Al2 Cs2 O3 S1 [R$\bar{3}$m], +0.75% biaxial strain in the (0001) plane by MACE-MPA-0 (machine-learned potential) => volume 21.1 Å³ per atom
Co6 Ta1 W1 [P$\bar{6}$m2] by MACE-MPA-0 (machine-learned potential) => lowest optical phonon at the zone centre (negative if imaginary) 94.13 cm⁻¹
layered LiTiO$_2$ by DFT-PBE => volume 9.2 Å³ per atom
Ge1 S2 Sn1 [R$\bar{3}$m] by DFT-r2SCAN => volume 22.0 Å³ per atom
C2 Ti1 Zr1 [P4/mmm], on the lattice of TiTaC2 by DFT-PBE => elastic Debye temperature 849.2 K
Ba2SnTiO6 [P4/mmm], at 4 GPa by DFT-r2SCAN => calculated smallest direct gap 2.524 eV
Hg2 S1 Te1 [R3m], on the lattice of Cd2STe by PET-OMat-S (machine-learned potential) => lowest optical phonon at the zone centre (negative if imaginary) 14.79 cm⁻¹
CdHg2S3 [P3m1] by DFT-PBEsol => volume 25.3 Å³ per atom
B1 N1 [P$\bar{6}$m2], at 0.5 GPa by GW (G0W0@PBE) => calculated smallest direct gap 6.062 eV [experiment: B1 N1 (hexagonal (layered), P63/mmc): smallest direct gap = 6.42 eV (film, 300 K, photocurrent excitation spectroscopy)]
FeCuSi2 [Pmn21] by DFT-PBE (remark: doubtful: it includes the strain energy of another functional's geometry) => formation energy -0.17 eV per atom
CrSb2 [Pnn2], -3.6% uniaxial strain along [010] by DFT-PBEsol => density of states within about 0.4 eV of the Fermi level 0.388 states/eV per atom, largest spin moment on one atom 2.412 μB, energy relative to the unstrained cell 13.27 meV/atom, uniaxial stress, positive in tension -5.350 GPa [experiment: unstrained CrSb2 (orthorhombic marcasite, Pnnm): ordered moment = 1.9 μB (for Cr, neutron diffraction)]
L10 FePd, at 1.5 GPa by SCAN => net magnetic moment 1.74 μB per atom [experiment: Fe0.5Pd0.5 (alloy, Fm-3m) at ambient pressure: saturation moment per atom = 1.604 μB]
Ge3 O8 Si1 [Immm], +3% biaxial strain in the (001) plane by HSE06@PBE => calculated band gap 3.33 eV
Mo3 Nb1 [Pm$\bar{3}$n] by DFT-r2SCAN => calculated band gap 0.00 eV
Mg1 O4 Sn2 Zn1 [P4/nmm], at 3 GPa by PBE+D3(BJ) => calculated band gap 1.22 eV
Ba1 Ca1 O6 Zr2 [Cmmm] by rigid-ion Morse (force field) => volume 14.2 Å³ per atom